Computed values

ZrMo2O8, freestanding sheet
functional: LAK
electron affinity (EA): 5.42 eV

Rh (Fm-3m)
functional: GGA-PBE
V/N: 14.2 A^3/atom
measured: volume = 13.75 Å³/atom (diffraction)

Ti3Pd3GeSi2 (P-62m)
functional: SCAN
remark: doubtful: it includes the strain energy of another functional's geometry
formation energy per atom: -0.86 eV per atom

MnFe2Co (Immm)
functional: GGA-PBEsol
cell length a: 2.779 Å
cell parameter along the b axis: 3.943 Å
c lattice constant: 7.911 Å
volumetric mass density: 8.640 g/cm^3
mean distance to the closest neighbouring atom: 2.412 Å

CdGeNP (P3m1)
functional: GGA-PBE
volumetric mass density: 5.106 g/cm^3
mean distance to the closest neighbouring atom: 2.080 Å
cell length a: 3.711 Å
c lattice constant: 6.273 Å
average P-site bond length (4 nearest neighbors): 2.459 Å

Ag2PbP2O7 (P-1), ε_[100] = -2%, uniaxial
functional: GGA-PBE
calculated lowest direct bandgap: 2.135 eV

KNbO3 (Pm-3m)
functional: GGA-PBEsol
bulk modulus K: 191 GPa
measured: KNbO3 (orthorhombic, Amm2): bulk modulus = 143 GPa (300 K, isothermal, Murnaghan fit up to 12 GPa, X-ray diffraction under pressure)

B1 AlN, (111) plane strained biaxially by +0.8%
functional: MEAM (force field)
V/N: 8.7 A^3/atom
measured: unstrained AlN (P63mc): volume = 10.43 Å³/atom (diffraction)

RuSe2 (P63/mmc)
functional: r²SCAN+D3(BJ)-ATM
V/N: 20.5 A^3/atom
measured: RuSe2 (Pa-3): volume = 17.42 Å³/atom (diffraction)

Ba3SrNb2O9 (P63/mmc), external pressure of 4 GPa
functional: HSE06@PBE
calculated electronic band gap: 5.23 eV

ordered Ta0.5Nb0.5Co2 (R-3m), ferromagnetic (11-20) planes stacked antiferromagnetically
functional: GGA-PBEsol
D(E) averaged from about 0.4 eV below to about 0.4 eV above EF: 1.469 states/eV per atom
spin polarisation near the Fermi level: -6.27 %
largest local spin magnetic moment μ_spin: 0.266 Bohr magnetons
total energy with respect to the ferromagnetically initialised solution: -0.02 meV per Co atom

NiCu2Al (R-3m), +0.75% uniaxial strain along [0001]
functional: GGA-PBEsol
average Poisson strain: -0.197 %

CaAu5 (F-43m), -3% biaxial strain in the (111) plane
functional: CHGNet 0.3.0 (machine-learned potential)
V/N: 20.2 A^3/atom

Au5HCl4 (I4/mmm), with the lattice vectors of Au5HBr4
functional: r²SCAN+D3(BJ)
mean distance to the closest neighbouring atom: 2.207 Å
average Cl-site bond length (2 nearest neighbors): 2.463 Å

ordered In0.2Al0.8P (R3m), ε_[0001] = -1%, uniaxial
functional: GGA-PBEsol
remark: doubtful: the differences between the cells may be largely numerical noise or rounding
me*: 0.33 m₀

SnSiO4 (P21), -0.5% biaxial strain in the (010) plane
functional: HSE06@PBE
calculated lowest direct bandgap: 4.385 eV